HfTi2NbN4 [P2/m], at 8 GPa by PW91 → average DOS within approximately ±0.2 eV of the Fermi level 0.417 states/eV per atom
WSTe [#187] by rVV10 → frequency of the lowest Γ-point optical mode (negative values denote imaginary frequencies) 22.80 1/cm
Pb3STe2 [Cmcm] by PBEsol → density ρ 8.121 g/cm^3, average nearest-neighbor distance 3.017 Å, a 6.296 Å, b lattice parameter 18.72 Å, c-axis length 6.306 Å
GaSc2AlB2N6 [#8], +2% uniaxial strain along [100], other dimensions held by PBE → total energy per atom referenced to zero strain 2.926 meV per atom, σ (uniaxial, tension positive) 4.671 GPa
SnGeTe2 [#12] by r2SCAN → shortest Sn–X distance (X in the first shell) 3.038 Å, maximum distance from Sn to its first-shell neighbors 3.255 Å
CoNi2Si6 [P-3m1], -1.5% biaxial strain in the (0001) plane by revPBE (remark: doubtful) → total energy per atom referenced to zero strain 6.070 meV per atom
willemite-II Si3N4, at 16 GPa by r2SCAN (remark: without LO-TO splitting) → highest phonon wavenumber at q = 0 (without LO–TO splitting) 1008 1/cm; vs lab value: Si3N4 (P63/m) at ambient pressure: highest zone-centre phonon 1047 cm⁻¹ (Raman)
KLaHf2O6 [#123], at 6 GPa by HSE06@PBE → calculated band gap Eg 5.31 eV
CdHgZn6S8 [#156] by GLLB-SC → hole effective mass (harmonic mean over directions) 0.601 mₑ
SnSeS [#1], +1% biaxial strain in the (001) plane, other dimensions held by r²SCAN+D3(BJ) → calculated band gap Eg 0.95 eV; vs lab value: SnSeS (alloy, P-3m1): band gap 1.59 eV (nanostructure, diffuse reflectance)
LiMnBi2 [P4/nmm] by r2SCAN (remark: not the ground state) → net magnetization 0.97 μB per atom
MnFe2Al [#166], +2% biaxial strain in the (11-20) plane by revPBE → maximum local spin moment 2.142 μB
LiTiO2 [R3m] by LDA (remark: doubtful: it includes the strain energy of another functional's geometry) → formation energy from the elements -2.95 eV per atom
ZrSnSe4 [#115] by LAK → calculated band gap Eg 0.00 eV
L10 MnGa by PBE → formation energy from the elements -0.13 eV per atom
GeSi3O8 [#12], -1% biaxial strain in the (100) plane by PBE → calculated band gap Eg 3.93 eV